FeW2B2 [Immm]; r2SCAN meta-GGA (remark: the magnetic order is undecided); magnetic moment per atom 0.31 μB/atom
GaCoLu [Pnma]; r2SCAN meta-GGA; magnetic moment per atom 0.00 μB/atom
Zn25Cs2Te26 [P-4m2]; r2SCAN+rVV10; magnetic moment per atom 0.00 μB/atom
CdNa2SiSe4 [C2]; HSE06+D3; magnetic moment per atom 0.00 μB/atom
NaAl7ON7H [C2/m]; r2SCAN meta-GGA; magnetic moment per atom 0.00 μB/atom
GaFeO3 [P21/m]; r2SCAN+U; magnetic moment per atom 0.00 μB/atom [expt.: GaFeO3 (orthorhombic Pc2_1n, Pna21): saturation moment per atom 0.09 μB (ceramic, 5 K, vibrating sample magnetometry)]
GaScCaO4 [Pnma]; HSE06 hybrid DFT; magnetic moment per atom 0.00 μB/atom
GaZnSrBaPO3 [P4/nmm]; HSE06+D3; magnetic moment per atom 0.00 μB/atom
Sr8Ca8Y7BeRu8O48 [P1]; r2SCAN meta-GGA (remark: the magnetic order is undecided); magnetic moment per atom 0.00 μB/atom
Al2BeO4 [Fd-3m]; HSE06 hybrid DFT; magnetic moment per atom 0.00 μB/atom
Cu4URuV6O24 [P21/c]; r2SCAN+U+rVV10; magnetic moment per atom 0.00 μB/atom
Pt6Ni3Ti7N3 [Pm-3m]; DFT (PBEsol); magnetic moment per atom 0.00 μB/atom
AlRu4TiGe2 [I4/mmm]; r2SCAN meta-GGA; magnetic moment per atom 0.00 μB/atom
GaRuLa4Te2 [R-3m]; r2SCAN meta-GGA; magnetic moment per atom 0.00 μB/atom
BaIn3Ta4O12 [R-3m]; r2SCAN meta-GGA; magnetic moment per atom 0.00 μB/atom
Hg3BF4AsS [P3m1]; r2SCAN+rVV10; magnetic moment per atom 0.00 μB/atom
In6Ni3Te [Fmm2]; r2SCAN meta-GGA; magnetic moment per atom 0.00 μB/atom
LiZn6RuMo16O56 [P1]; r2SCAN meta-GGA (remark: the magnetic order is undecided); magnetic moment per atom 0.04 μB/atom
ordered Ga0.5Al0.5BO3 [C2/c]; r2SCAN meta-GGA; magnetic moment per atom 0.00 μB/atom
In3Ir2RuLa3 [P-62m]; r2SCAN meta-GGA; magnetic moment per atom 0.00 μB/atom
W8Hf [I4/mmm]; r2SCAN meta-GGA; magnetic moment per atom 0.00 μB/atom
Y18O18C6N12Te2Se [P-31m]; r2SCAN meta-GGA; magnetic moment per atom 0.00 μB/atom
ThPtSn [F-43m]; r2SCAN+rVV10; magnetic moment per atom 0.00 μB/atom
AgMgInTe3 [C2221]; r2SCAN+rVV10; magnetic moment per atom 0.00 μB/atom